Calculated properties

[r²SCAN] Sc₃Pt₂In₃ (#63): mean ε2 of the transitions between bands from 800 to 2500 nm = 39.6, mean absorption of a small sphere in water from 700 to 1350 nm = 6.1 μm² per μm³, mean absorption of a small sphere in water from 400 to 700 nm = 19.1 μm² per μm³
[r²SCAN] Sc₄ZrN₅ (#87): logarithmic mean energy of the phonons that couple in r2SCAN = 48.3 meV, product of λ and the phonons' mean square energy = 728 meV²
[r2SCANh] SrCa₄O₅ (#12) (remark: without LO-TO splitting): highest zone-center phonon = 484 cm-1
[r2SCAN+U+rVV10] Na2SO3 (P-3): lattice thermal conductivity along a at 300 K by the Boltzmann equation in r2SCAN+U = 1.47 W/(m K), lattice thermal conductivity along b at 300 K by the Boltzmann equation in r2SCAN+U = 1.47 W/(m K), lattice thermal conductivity along c at 300 K by the Boltzmann equation in r2SCAN+U = 1.05 W/(m K), share of the heat-carrying phonons' scattering that is by four-phonon collisions at 300 K by the Boltzmann equation in r2SCAN+U = 36.1 %, free path beyond which half of the heat is carried at 300 K by the Boltzmann equation in r2SCAN+U = 5.3 nm, mean lattice thermal conductivity with one isotope of each element at 300 K by the Boltzmann equation in r2SCAN+U = 1.33 W/(m K)
[Boltzmann equation in r2SCAN+U] MnZrO₃ (#161), temperature: 300, grain: 20: mean width of the phonons, as a share of their frequency, at 300 K by the Boltzmann equation in r2SCAN+U = 2.60 %, share of the lattice thermal conductivity that is tunnelling between modes at 300 K by the Boltzmann equation in r2SCAN+U = 6.00 %
[r²SCAN] SrAg2 (Imma): resistivity at 300 K of a square wire 8 nm wide in r2SCAN, with any correction for spin-orbit coupling = 22.6 μΩ cm, Drude lifetime of the electrons at 300 K in r2SCAN, with any correction for spin-orbit coupling = 23.2 fs, phonon-limited resistivity at 77 K by Ziman's formula = 2.18 μΩ cm, plasma energy in r2SCAN, with any correction for spin-orbit coupling = 4.56 eV, rise of the phonon-limited resistivity with temperature at 300 K in r2SCAN, with any correction for spin-orbit coupling = 0.342 % per K, ratio of the highest to the lowest resistivity by direction in r2SCAN, with any correction for spin-orbit coupling = 1.65
[r²SCAN] FeCo₄Al (#12): volume = 11.4 Å³/atom
[r2SCAN+rVV10] AgAl₅Te₈ (#111): magnetic moment = 0.00 μB/atom
[r²SCAN] CaOs₂Al₁₀ (#63), (010) surface: surface energy = 1.47 J/m2
[r²SCAN] Hf₄N₃ (#139): bulk modulus = 237 GPa
[r2SCAN, for the best-conducting or the mean polarisation] ZrTi₂N (#194) (remark: above a zero of ε1 at 0.72 eV that is too damped to count): energy of the lowest plasmon for the best-conducting or the mean polarisation = 16.12 eV
[HSE] TmVO4 (I41/amd) (remark: 4f levels left out): computed band gap = 4.47 eV [experimental value: band gap 3.7 eV (optical measurement)]
[DD-RSH-CAM with spin-orbit coupling] Mg₂ZnS₃ (#36): computed band gap = 5.11 eV
[r²SCAN] FeSn₃ (#64): bulk modulus = 58 GPa
[HSE] β-La₂WO₆ (#19): computed least direct gap = 4.88 eV, computed band gap with spin-orbit coupling = 4.74 eV, density = 7.43 g/cm³, energy above competing phases = 23 meV/atom
[r²SCAN] Nb₈Fe (#69): spread of the superconducting gap over the Fermi surface in r2SCAN, with any correction for spin-orbit coupling = 34 %, London penetration depth without defects in r2SCAN, with any correction for spin-orbit coupling = 49 nm, coherence length without defects in r2SCAN, with any correction for spin-orbit coupling = 68 nm, product of λ and the phonons' mean square energy in r2SCAN, with any correction for spin-orbit coupling = 259 meV², logarithmic mean energy of the phonons that couple = 15.8 meV
[r²SCAN] Cu2ZnSiTe2Se2 (C2), temperature: 300: lattice thermal conductivity along c at 300 K by the Boltzmann equation in r2SCAN = 3.76 W/(m K)
[phonons alone in r2SCAN, at 300 K] MoPd₃ (#59): mean free path of electrons at 300 K in r2SCAN, with any correction for spin-orbit coupling = 7.6 nm, phonon-limited resistivity at 300 K = 17.03 μΩ cm
[r²SCAN] Ag₂SiSe₃ (#14): shear modulus = 14 GPa, Young's modulus = 37 GPa
[HSE] SrLuCuS₃ (#63): computed band gap = 2.27 eV
[r²SCAN] Ga2AlAsSe3 (P1): bulk modulus = 47 GPa
[r2SCAN+U] NiPdF₆ (#148): density = 4.94 g/cm³, energy above competing phases = -74 meV/atom
[PBEsol, with HSE06's band energies] zincblende ZnTe: acoustic phonons' share of the electrons' resistance, to the nearest 5% = 5 %, momentum relaxation time of electrons = 89 fs, electron mobility from full matrix elements, along the best axis = 1300 cm²/(V s), size of the Seebeck coefficient with 10¹⁸ electrons per cm³, by that model = 200 μV/K, electrons' density-of-states mass on HSE06's bands = 0.12 mₑ, weighted electron mobility, the mobility times the density-of-states mass to the power 3/2 = 50 cm²/(V s)
[r2SCANh] CaCrF₆ (#148): computed least direct gap = 2.37 eV, density = 2.99 g/cm³, energy above competing phases = -22 meV/atom
[r²SCAN] Be₂GeSiAs₄ (#82), (101) surface: surface energy = 1.02 J/m2
[r²SCAN] KBaBAs₂O₈ (#9): bulk modulus = 56 GPa
[r²SCAN] GdRu3B2 (P6/mmm): magnetic moment = 1.08 μB/atom
[strained cells' stresses (r2SCAN)] HgBe₂Te₃ (#9): longitudinal modulus, as AMSET was given it = 91 GPa
[r²SCAN] Fe7Ir (Im-3m): volume = 12.2 Å³/atom
[r²SCAN] AlHf3N4 (Pm-3m): density = 11.51 g/cm³, energy above competing phases = 298 meV/atom, cohesive energy = 6.78 eV/atom, states at Fermi level = 0.27 per eV per atom
[r2SCAN+rVV10] Ag2GeTe2Se (Cmc21): formation energy = -0.08 eV/atom
[r²SCAN] Ti3SnN (Cmcm), (010) surface: work function = 4.57 eV